Pd (palladium) [Fm-3m], -1.5% (111) biaxial strain by rMS-RPBEl → V/N 14.6 Å³ per atom; vs measured: unstrained Pd (Fm-3m): volume = 14.71 Å³/atom (diffraction)
Sc2TiRu3Si3 [Amm2] by r2SCAN meta-GGA → V/N 14.9 Å³ per atom
In4AlPAs4 [Imm2], external pressure of 3 GPa by HSE06 hybrid DFT → V/N 25.6 Å³ per atom
Hg3PbS4 [P-43m] by MS1 → V/N 28.5 Å³ per atom
LiO8 [Cm], external pressure of 3 GPa by PET-OMAD-S (machine-learned potential) → V/N 9.8 Å³ per atom
Cu2HgGeSe2Te2 [Fmm2], -0.8% biaxial strain in the (010) plane by DFT (PBEsol) → V/N 25.1 Å³ per atom
GaSnSe3 [P-31m] by r2SCAN+rVV10 → V/N 25.9 Å³ per atom
Ti2MoNi [Fm-3m] by AM05 → V/N 14.0 Å³ per atom
ScIn2N3 [P3m1], -2% (0001) biaxial strain by r2SCAN meta-GGA → V/N 14.9 Å³ per atom
PdAuIn2 [P4/mmm] by DFT-LDA → V/N 17.8 Å³ per atom
NaPd2 [Fd-3m] by MS-PBEl → V/N 17.8 Å³ per atom
SbNO [Cc] by HSE06 hybrid DFT → V/N 20.8 Å³ per atom
Nb2GaC (niobium gallium carbide) [R3m] by rev-vdW-DF2 → V/N 14.5 Å³ per atom
Au2Ga2SeTe3 [C2] by PET-OMat-S (machine-learned potential) → V/N 29.8 Å³ per atom
ZrPt3B [Pm-3m] by DFT-LDA → V/N 15.0 Å³ per atom
MgLaScCd [Imm2] by MACE-MPA-0 (machine-learned potential) → V/N 26.7 Å³ per atom
CuNbGe [I4/mmm] by HSE06 hybrid DFT → V/N 14.7 Å³ per atom
ZrIn2Ga [I4/mmm], external pressure of 1.5 GPa by TPSS → V/N 20.2 Å³ per atom
GdIrSi3 [I4mm] by HSE06 hybrid DFT → V/N 17.1 Å³ per atom
TaNbMo2P4 [Amm2] by optB88-vdW → V/N 15.5 Å³ per atom
MnPbAl2 [I4/mmm] by PET-OMat-S (machine-learned potential) → V/N 18.8 Å³ per atom
PbB2S4 [I422] by PET-OMAD-S (machine-learned potential) → V/N 18.7 Å³ per atom
Ca2Bi2O7 [P-1] by PET-OMat-S (machine-learned potential) → V/N 16.8 Å³ per atom
TiVSi [P4/nmm], uniaxial [100] strain of -1% by MACE-MPA-0 (machine-learned potential) → V/N 14.3 Å³ per atom